DFT results

Compound, Symmetry, experiment, Functional, Remark, Cell volume per atom [Å³/atom]
zinc-blende BP, F-43m, volume = 11.68 Å³/atom (diffraction), PBE, -, 11.8
1T-TiSe2, P-3m1, volume = 21.60 Å³/atom (diffraction), optB88-vdW, -, 22.1
MnCuO2, C2/m, volume = 11.38 Å³/atom (diffraction), r2SCAN+rVV10, -, 11.3
Ba5B3O9F, Pnma, "volume = 16.12 Å³/atom (293 K, diffraction)", MS2, -, 16.1
strontium peroxide (SrO2), I4/mmm, volume = 13.76 Å³/atom (diffraction), r2SCAN+D4, -, 13.8
orthorhombic divanadium carbide, -, volume = 10.99 Å³/atom (diffraction), r2SCAN+rVV10, -, 10.7
pyrite-type ruthenium diselenide, -, volume = 17.42 Å³/atom (diffraction), r2SCAN, -, 17.7
InKSe2, C2/c, volume = 31.17 Å³/atom (diffraction), optB86b-vdW, -, 31.7
sodium trititanate (Na2Ti3O7), P2_1/m, volume = 12.16 Å³/atom (diffraction), vdW-DF-cx, -, 12.1
monoclinic thallium gallium diselenide, -, volume = 28.00 Å³/atom (diffraction), HSE06, it relaxed far from the starting structure, 29.3
CdI2-type titanium dichloride, -, -, revPBE+D3, -, 19.2
stibnite antimony sulfide, -, volume = 24.30 Å³/atom (diffraction), HSE06, -, 26.4
marcasite FeTe2, Pnnm, volume = 21.44 Å³/atom (diffraction), r2SCAN, -, 25.2
In3Lu5, P6_3/mcm, -, LAK, -, 28.1
foordite (tin niobate), -, volume = 12.87 Å³/atom (diffraction), PBE0, -, 13.0
Cs2CuCl4, Pnma, volume = 32.88 Å³/atom (diffraction), revPBE, -, 39.3
NaCl-type thorium monosulfide, -, volume = 22.93 Å³/atom (diffraction), "PET-MAD (a learned potential that was trained on r2SCAN), at its own relaxed structure and not DFT's", -, 23.9
SnCdNa2S4, C2, -, optB86b-vdW, -, 26.3
CrF3, R-3c, -, MS2, -, 11.9
NiLuSi3, Cmmm, -, r2SCAN0, -, 15.5
Dy2O3, Ia-3, volume = 15.01 Å³/atom (diffraction), rVV10, -, 15.4
RhLa, Cmcm, -, revTPSS, -, 23.0
In2Na2SiS6, Cc, "volume = 24.43 Å³/atom (293 K, diffraction)", r2SCAN0, -, 25.0
C49 zirconium disilicide, -, volume = 16.71 Å³/atom (diffraction), OFR2, -, 16.6
yttrium tetraboride (YB4), P4/mbm, volume = 10.16 Å³/atom (diffraction), HSE06, -, 10.1
Eu, Im-3m, -, r2SCAN+D4, -, 42.7
YNi2B2C, I4/mmm, -, revTPSS, -, 10.6
pyrite-type platinum diarsenide, -, volume = 17.70 Å³/atom (diffraction), revPBE+D3, -, 17.6
cubic zirconium dioxide, Fm-3m, volume = 10.99 Å³/atom (diffraction), r2SCAN+D4, -, 10.9
NaCl-type lutetium mononitride, -, volume = 13.53 Å³/atom (diffraction), LDA, -, 12.6
cubic BaSnO3, Pm-3m, volume = 13.87 Å³/atom (diffraction), revPBE, -, 14.9
V2CuS4, Fd-3m, -, PBE, -, 17.0